Simulation summary

| Formula | Space group | System | Method | Remark | Volume per atom [Å³/atom] | measured |
|---|---|---|---|---|---|---|
| ordered Ga0.25Al0.75N | P-43m, #215 | -0.75% equibiaxial strain in (001) | r²SCAN | - | 10.6 | - |
| GaInN3Sc | Imm2, #44 | - | PET-OMat-S+D3(BJ) (machine-learned potential) | - | 11.2 | - |
| LiSr4B3N6 | Im-3m | - | r²SCAN | - | 14.8 | volume = 14.80 Å³/atom (diffraction) |
| AlB8Hf2Ta | P6/mmm, #191 | - | r²SCAN | - | 9.4 | - |
| AlGa3N2Sb2 | R3m, #160 | - | SevenNet-0 (machine-learned potential) | doubtful: it relaxed to a cell whose proportions differ from the given one's by over 8% | 18.0 | - |
| GaNZr2 | R-3m, #166 | - | PET-OMat-S (machine-learned potential) | - | 16.2 | - |
| orthorhombic bismuth metasilicate | Cmc2_1, #36 | - | r²SCAN-L | - | 14.0 | - |
| AgCdGeNaSe4 | I-4, #82 | - | HSE06 | - | 27.7 | - |
| ordered Sn0.5Ge2.5N4 | F-43m, #216 | +1.6% equibiaxial strain in (001) | BEEF-vdW | - | 11.1 | - |
| In3AlP3Sb | Pmm2 | +2% biaxial strain in the (100) plane | PET-OMat-S+D3(BJ) (machine-learned potential) | - | 27.0 | - |
| HfO8Pb6 | Fm-3m, #225 | - | r²SCAN | - | 18.0 | - |
| Mg3PbSeTe3 | P3m1, #156 | - | r²SCAN | - | 34.6 | - |
| AsGa3InSb3 | R3m, #160 | -4.5% equibiaxial strain in (0001) | PBEsol | - | 26.8 | - |
| 2H-tin(IV) sulfide | - | - | r²SCAN+rVV10 | - | 23.1 | - |
| Au3Nb | Pmmn, #59 | - | PET-OMat-S (machine-learned potential) | - | 17.8 | - |
| HgMoO6Sr2 | I4/m, #87 | - | HSE06 | - | 13.9 | - |
| In3S4Ta | I-43m, #217 | - | HSE06 | - | 28.4 | - |
| Ru2Si | Fm-3m | - | HSE06 | - | 14.3 | - |
| Pt2B | Pnnm | - | PBEsol | - | 12.9 | - |
| CuTi2 | I4/mmm, #139 | - | PBEsol | - | 14.8 | - |
| SnGeSeTe | P4mm | at 1.5 GPa | WC | - | 26.8 | - |
| α-mercuric sulfide | - | - | LDA | - | 21.8 | volume = 23.55 Å³/atom (diffraction) |
| Al4C4Si | P6_3mc, #186 | -1.5% equibiaxial strain in (0001) | PBEsol | - | 10.9 | unstrained Al4C4Si (P63mc): volume = 11.20 Å³/atom (298 K, diffraction) |
| Bi3SbSi2Zn2 | C2, #5 | - | PBEsol | - | 29.3 | - |